Calculated properties

Pb4GeS4Se (R3m, #160)
functional: DFT (r2SCAN)
average volume per atom: 26.0 Å³/atom

Pd2AuSn2 (P3m1, #156), external pressure of 3 GPa
functional: DFT-PBEsol
lowest optical phonon frequency at Γ (imaginary shown as negative): 57.87 cm⁻¹

In3SbSe2 (I4/mmm), +0.8% uniaxial strain along [110]
functional: DFT (LDA)
average volume per atom: 25.0 Å³/atom

Na2MoF5 (P4/mmm)
functional: DFT (LDA)
remark: not the ground state; without LO-TO splitting
highest Γ-point phonon frequency: 707 cm⁻¹

CaLaRuCu (Amm2, #38)
functional: hybrid DFT (HSE06)
remark: without LO-TO splitting
highest Γ-point phonon frequency: 192 cm⁻¹

Sn3CSi (R3m, #160)
functional: HSEsol
average DOS within approximately ±0.2 eV of the Fermi level: 0.169 states/eV per atom

stannite Cu2CdGeSe4 (I-42m, #121), under uniaxial strain of +1.6% in the [100] direction
functional: hybrid DFT (HSE06)
computed Eg (direct): 0.837 eV
expt.: unstrained Cu2CdGeSe4 (α, stannite type, I-42m): band gap = 1.2 eV

CaMgIn (P4/nmm, #129), external pressure of 1 GPa
functional: DFT (r2SCAN)
remark: without LO-TO splitting
highest Γ-point phonon frequency: 246 cm⁻¹

SrLaPS (R3m, #160)
functional: hybrid DFT (HSE06)
enthalpy of formation: -2.00 eV/atom

PdNiTe4 (P2/m, #10)
functional: rVV10
average DOS within approximately ±0.2 eV of the Fermi level: 0.524 states/eV per atom
VRH shear modulus G: 23.44 GPa
Hill-averaged Young's modulus: 61.53 GPa
Poisson's ratio (Hill): 0.312
longitudinal sound velocity vl (polycrystalline): 3.393 km s⁻¹
transverse acoustic velocity vT in polycrystalline form: 1.772 km s⁻¹

MgSn3O4 (I4mm, #107)
functional: r2SCAN+rVV10
directionally averaged hole effective mass (harmonic mean): 1.447 m0

AuNiSn (P4/nmm, #129)
functional: DFT (r2SCAN)
room-temperature resistivity: 16.1 μΩ·cm

GaAl2N3 (P-3m1, #164)
functional: mBJ
computed band-gap energy: 4.28 eV
expt.: GaAl2N3 (alloy, P63mc): band gap = 4.87 eV (film, optical transmittance and reflectance)

YPd (Cmcm, #63)
functional: DFT (r2SCAN)
lowest optical phonon frequency at Γ (imaginary shown as negative): 91.77 cm⁻¹

CsRb2KI4 (Cmmm, #65)
functional: SOGGA11-X
average volume per atom: 50.4 Å³/atom

Sc2TiSiC (P4/mmm, #123)
functional: MACE-MPA-0 (machine-learned potential)
VRH shear modulus G: 76.77 GPa
Hill-averaged Young's modulus: 188.0 GPa
stiffness matrix element C11: 208.2 GPa
stiffness matrix element C12: 47.65 GPa
stiffness matrix element C13: 60.75 GPa
stiffness matrix element C33: 281.8 GPa

InGa3P2As2 (Pm, #6)
functional: DFT (r2SCAN)
mean distance d_avg of the 4 nearest atoms from the As site: 2.498 Å

KBaSeBr (P4/mmm)
functional: rMS-RPBEl
average volume per atom: 38.6 Å³/atom

CdHg4S2Se3 (Imm2, #44)
functional: hybrid DFT (HSE06)
computed band-gap energy: 0.30 eV

Ti4PAsBiSb (P2/m, #10), -3% (001) biaxial strain
functional: MACE-MPA-0 (machine-learned potential)
remark: without LO-TO splitting
highest Γ-point phonon frequency: 410 cm⁻¹

Mg5ZnO6 (P31m)
functional: HSE06+BSE
refractive index at 589 nm including excitonic effects: 1.807

FeRh2In (P4/mmm, #123), external pressure of 6 GPa
functional: SevenNet-l3i5 (machine-learned potential)
remark: doubtful: it relaxed to a cell whose proportions differ from the given one's by over 8%
lowest optical phonon frequency at Γ (imaginary shown as negative): 60.21 cm⁻¹

BaSrTiNbO6 (F-43m, #216), lattice parameters set to BaSrZrNbO6 values
functional: hybrid DFT (HSE06)
average DOS within approximately ±0.2 eV of the Fermi level: 0.212 states/eV per atom

Na2Al2Po3Te (Fmm2, #42)
functional: DFT (r2SCAN)
average nearest-neighbor distance around Te (CN = 2): 2.655 Å

NaBeAs (P63/mmc)
functional: DFT (r2SCAN)
a-axis lattice constant: 3.813 Å
length of lattice vector c: 8.846 Å
density ρ: 3.188 g cm⁻³
average nearest-neighbour interatomic distance: 2.508 Å
shortest interatomic distance involving Be: 2.201 Å
expt.: a = 3.82, c = 8.948 Å (single crystal, powder and single-crystal diffraction), density = 3.16 g/cm³ (Ni2In type, directly measured density)

AgAuAl2O4 (P-6m2, #187)
functional: sX-LDA
computed band-gap energy: 1.58 eV

RhNiAg4 (Pmmm, #47)
functional: optB86b-vdW
net magnetization: 0.08 Bohr magnetons per atom

Mg3Cd4S5Se2 (R3m, #160), lattice parameters set to Mg3Zn4S5Se2 values
functional: DFT (LDA)
computed band-gap energy: 1.62 eV

Al4N2PAs (Cm, #8)
functional: DFT-PBEsol
average DOS within approximately ±0.4 eV of the Fermi level: 0.141 states/eV per atom
frequency of the highest optical mode at Γ in the computed cell: 645.0 cm⁻¹

NaMgZnBO3Br2 (R3)
functional: hybrid DFT (HSE06)
density ρ: 2.850 g cm⁻³
average nearest-neighbour interatomic distance: 1.939 Å
a-axis lattice constant: 4.922 Å
length of lattice vector c: 27.60 Å
mean distance d_avg of the 6 nearest atoms from the Na site: 3.159 Å

L12 TaCo3 (Pm-3m, #221), +1.6% (111) biaxial strain
functional: DFT-PBEsol
lowest optical phonon frequency at Γ (imaginary shown as negative): 163.3 cm⁻¹

CdMnSn (P4/nmm, #129)
functional: r2SCAN+rVV10
remark: not the ground state
density ρ: 7.484 g cm⁻³
average nearest-neighbour interatomic distance: 2.832 Å
a-axis lattice constant: 4.340 Å
length of lattice vector c: 6.739 Å
mean distance d_avg of the 8 nearest atoms from the Cd site: 3.017 Å